Calculated properties

1. TaScC2 [R-3m, No. 166]: r2SCAN+rVV10 ΔH_f -0.86 eV atom⁻¹
2. Cu2FeSc8 [C2/m, No. 12]: r2SCAN+rVV10 ρ 4.15 g/cm^3, energy above the lowest-energy combination of other phases 26 meV/atom, E_coh per atom 4.37 eV atom⁻¹, electronic density of states at the Fermi level N(E_F) 0.38 per eV per atom
3. GaN (gallium(III) nitride), copper incorporated on the gallium sublattice (Cu_Ga): the study of a defect (r2SCAN, against HSE06's band edges) ΔE_f of the defect at midgap under optimal growth conditions for its formation 3.98 eV
4. Ag15Ti [P4/mmm, No. 123]: r²SCAN ΔH_f 0.04 eV atom⁻¹
5. Y4Sb3Se [Cmmm, No. 65]: r²SCAN ρ 5.83 g/cm^3, energy above the lowest-energy combination of other phases 5 meV/atom, E_coh per atom 4.90 eV atom⁻¹, electronic density of states at the Fermi level N(E_F) 0.24 per eV per atom
6. Li4Mn3Cl10 [Cm]: r2SCAN+U+rVV10 modulus of elasticity in shear 13 GPa, elastic modulus 35 GPa
7. Zr4BN [P2/m, No. 10]: r²SCAN volume 17.6 Å³/atom
8. Mn3B2 [P4/mbm]: r²SCAN (remark: another defect is cheaper) minimum anti-site pair energy 3.87 eV
9. (10-12) OsMg2Sc3 surface [P-3m1, No. 164]: r²SCAN surface energy 1.24 J/m^2
10. GaGeTe [R-3m]: G0W0 with spin-orbit coupling calculated band-gap energy 1.03 eV
11. WYN3 [C2/c, No. 15]: the study of doping limits (r2SCAN, against HSE06's band edges) n-type doping limit below the CBM -0.24 eV, p-type Fermi-level pinning energy above the valence-band maximum 1.44 eV, lesser of the p-type doping limit above E_V and the n-type doping limit below E_C -0.24 eV
12. BaTe3 (barium tritelluride) [P-421m, No. 113]: r2SCANh volume 36.2 Å³/atom
13. Na2UO4 [Pbam]: a calculation of effective masses (r2SCAN on HSE06's structure, without spin-orbit coupling) interband spacing to the next-higher band at the electron band edge 0.00 eV, smallest energy separation to the next band among states near the valence band maximum 0.11 eV, m_h* along the lightest direction 2.60 m₀, maximum eigenvalue of the hole effective-mass tensor 4.80 m₀, magnitude of the exchange splitting of the valence band edge 0.00 eV, vertical energy spacing from the valence band edge to the next band below 0.31 eV
14. ordered Cd0.125Zn1.875TaN3 [P1, No. 1]: r2SCANh volume 12.7 Å³/atom
15. β-trilithium phosphate [Pmn21, No. 31]: derived from HSE06, and from the study of self-trapping (r2SCAN, with the carrier's self-interaction removed), with any spin-orbit correction calculated bandgap with any SOC correction, minus the depth of the hole polaron level 5.40 eV
16. In4Se3 (tetraindium triselenide) [Pnnm, No. 58]: r²SCAN modulus of elasticity in shear 16 GPa, elastic modulus 41 GPa [experimental value: Young's modulus 47 GPa (ultrasonic pulse-echo)]